tetragonal Hf$_{2}$GaSb$_{3}$ (P$\bar{4}$m2, #115)
functional: derived from Eliashberg theory (on r2SCAN's linear response, with PBEsol's spin-orbit correction)
depairing current density J$_{d}$ of the defect-free crystal: 4.9 MA/cm²

tetragonal KAg$_{2}$SbS$_{4}$ (I$\bar{4}$2m, #121)
functional: the Bethe-Salpeter equation for an X-ray absorption spectrum (on r2SCAN's bands)
S K-edge XANES first-peak cross section (BSE): 0.24 Mb

Bi3AsTe3S3 (Cm), (010) surface
functional: r2SCAN+rVV10
surface energy: 0.44 J/m^2

(510)-oriented monoclinic Ba$_{5}$Ce$_{4}$ZrO$_{15}$ surface (C2/m, #12)
functional: r2SCAN
surface energy: 0.90 J/m^2

orthorhombic Zn$_{2}$VO$_{4}$ (Imma, #74)
functional: Meep, on r2SCAN with the gap of HSE06
wire-grid polarizer extinction ratio at 248 nm: 19.5 dB
WGP transmission T (λ = 248 nm): 54 %

(001)-oriented orthorhombic CuCdAlTe$_{3}$ surface (C222, #21)
functional: r2SCAN
surface energy: 0.32 J/m^2

tetragonal ordered Cd$_{0.2}$Zn$_{0.8}$Se (I$\bar{4}$m2, #119)
functional: HSE06
heat of formation: -0.84 eV atom⁻¹

monoclinic Ag$_{3}$P$_{11}$ (Cm, #8)
functional: r2SCAN
V/N: 20.5 A^3/atom
observed: volume 20.31 Å³/atom (diffraction)

InHf3N2 (P63/mmc)
functional: G0W0 from r2SCAN
G0W0 quasiparticle lifetime of electrons 2 eV above the Fermi level: 8.9 fs
electron inelastic mean free path λ at 2 eV in the G0W0 approximation: 4.4 nm
electron inelastic mean free path λ at 5 eV in the G0W0 approximation: 0.7 nm
G0W0 hole lifetime at 2 eV: 4.6 fs
G0W0 hole inelastic mean free path at 2 eV: 2.2 nm

tetragonal Sr$_{2}$TaNb$_{4}$O$_{9}$ (P4/mmm, #123)
functional: r2SCAN
RMS Fermi velocity v$_{F}$,rms: 5.76 10⁵ m/s
ħω_p,a: 3.66 eV
Drude plasma frequency for E ∥ b: 3.66 eV
plasma frequency along the c axis: 0.91 eV

hexagonal Y$_{2}$PdSb$_{2}$ (P6$_{3}$mc, #186)
functional: r2SCAN+rVV10, with independent particles
film extinction coefficient at 365 nm: 1.83
refractive index n of the film at 365 nm: 2.72

AgBi3S5 (C2/m), (001) surface
functional: r2SCAN+rVV10
surface energy: 0.52 J/m^2

(101)-oriented melilite-type Na$_{2}$LiBe$_{2}$F$_{7}$ surface
functional: r2SCAN+rVV10
IP: 8.41 eV

(10$\bar{1}$2)-oriented hexagonal W$_{5}$N$_{6}$ surface (P6$_{3}$/mcm, #193)
functional: r2SCAN+rVV10
work function φ: 4.08 eV

orthorhombic TiW (Cmmm, #65)
functional: r2SCAN
B$_{0}$: 199 GPa

rhombohedral CuFeO$_{2}$
functional: r2SCAN+U
computed smallest direct gap: 1.04 eV

In2Si2O7 (C2/m)
functional: r2SCAN, of the electrons alone, at long wavelengths
birefringence Δn: 0.081
refr. index: 1.796

orthorhombic SnSe$_{2}$ (Fdd2, #43)
functional: HSE06+D3
computed smallest direct gap: 2.44 eV
computed E$_{g}$ (with SOC): 2.32 eV
crystal density: 4.74 g/cm^3
decomposition energy (negative if stable): 115 meV/atom
observed: SnSe2 (P-3m1): smallest direct gap 1.62 eV (optical measurement), band gap 1.0 eV; SnSe2 (trigonal, P-3m1): density 6.01 g/cm³

tetragonal HfSiSe (P4/nmm, #129)
functional: the Boltzmann equation for a metal (on r2SCAN's electron-phonon coupling, with PBEsol's spin-orbit correction)
electronic mean free path ℓ at T = 300 K from r²SCAN, with any spin–orbit coupling correction included: 21.5 nm
phonon-limited electrical resistivity at 300 K (r2SCAN, including any spin-orbit correction): 17.71 micro-ohm cm
r2SCAN resistivity of a square wire of width 8 nm at 300 K, including any spin-orbit correction: 46.7 micro-ohm cm
electron transport relaxation time τ$_{tr}$ at 300 K (Drude model, r2SCAN, incl. any SOC correction): 30.7 fs
maximum-to-minimum directional resistivity ratio: 9.01
electrical resistivity due to phonon scattering at 300 K along the least resistive direction: 12.46 micro-ohm cm

monoclinic Mn$_{3}$Ga$_{2}$Al$_{2}$ (C2/m, #12)
functional: r2SCAN+DMFT at 600 K with a fixed double counting
light transmittance τ$_{v}$ (metal film, thickness 10 nm, DMFT): 23 %
paramagnetic gap from the DMFT optics calculation: 0.0 eV
conductivity spectral weight from 0 to 0.5 eV in DMFT, normalised to its band-theory value: 60 %
optical absorption coefficient α at λ = 5000 nm (DMFT): 21.8 per μm
reflectance at a wavelength of 5000 nm from dynamical mean-field theory: 79 %
flat-surface solar absorptivity calculated by DMFT: 44.6 %

(20$\bar{1}$)-oriented monoclinic Zr$_{2}$NiSi surface (P2$_{1}$/m, #11), without spin polarization
functional: r2SCAN
work function φ: 3.69 eV

CsTl3Sn (Cmcm)
functional: Eliashberg theory (on r2SCAN's linear response, with PBEsol's spin-orbit correction)
r2SCAN electronic specific heat coefficient γ, including any spin-orbit correction: 5.05 mJ/(mol K²)
anisotropic Eliashberg Tc with the r2SCAN functional (incl. SOC correction, if any): 0.4 K
EPC constant λ: 0.51
superconducting T$_{c}$ within the isotropic approximation to Eliashberg theory: 0.4 K
r2SCAN London penetration depth λ$_{L}$ in the clean limit, including any SOC correction: 115 nm
ξ$_{clean}$ (r²SCAN, incl. spin-orbit coupling correction, if any): 1088 nm

trigonal Na$_{2}$SO$_{3}$ (P$\bar{3}$, #147)
functional: r2SCAN+U+rVV10
net spin moment: 0.00 Bohr magnetons per atom

tetragonal Ti$_{2}$WIn (P4/mmm, #123)
functional: Eliashberg theory (on r2SCAN's linear response, with PBEsol's spin-orbit correction)
r2SCAN electronic specific heat coefficient γ, including any spin-orbit correction: 8.95 mJ/(mol K²)
anisotropic Eliashberg Tc with the r2SCAN functional (incl. SOC correction, if any): 1.1 K
electron-phonon coupling strength from r²SCAN with any correction for spin-orbit interaction: 0.44
T$_{c}$ (iso. Eliashberg, r2SCAN, incl. any SOC correction): 0.7 K
r2SCAN London penetration depth λ$_{L}$ in the clean limit, including any SOC correction: 64 nm
ξ$_{clean}$ (r²SCAN, incl. spin-orbit coupling correction, if any): 531 nm

orthorhombic InSbS$_{3}$ (Pnma, #62)
functional: a thermal average over PBEsol's bands (fitted to HSE06's, with spin-orbit coupling)
hole transport effective mass m*$_{σ}$ from HSE06 bands: 1.138 mₑ

monoclinic SrBiO$_{3}$
functional: HSE06
computed energy band gap: 1.20 eV

(101)-oriented tetragonal Zn$_{2}$SnSe$_{4}$ surface (I$\bar{4}$2m, #121)
functional: r2SCAN
surface energy: 0.32 J/m^2

tetragonal Ni$_{2}$N (P4/mmm, #123)
functional: r2SCAN+rVV10, from the optical spectrum
plasma frequency ω$_{p}$ of the free electrons: 5.03 eV

NaAg2Zn3 (P6/mmm)
functional: r2SCAN
heat of formation: -0.06 eV atom⁻¹

cubic Cu$_{7}$Ag (Fm$\bar{3}$m, #225)
functional: anisotropic Eliashberg theory in r2SCAN
superconducting transition temperature from anisotropic Eliashberg theory with the r2SCAN functional: 0.0 K

monoclinic NaCa$_{2}$OsO$_{6}$ (P2$_{1}$/c, #14)
functional: r2SCAN, with independent particles
film extinction coefficient at 365 nm: 1.78
refractive index n of the film at 365 nm: 1.90

hexagonal Mg$_{2}$Pb (P$\bar{6}$2m, #189)
functional: Meep, on r2SCAN
wire-grid polarizer extinction ratio at 248 nm: 17.5 dB
WGP transmission T (λ = 248 nm): 52 %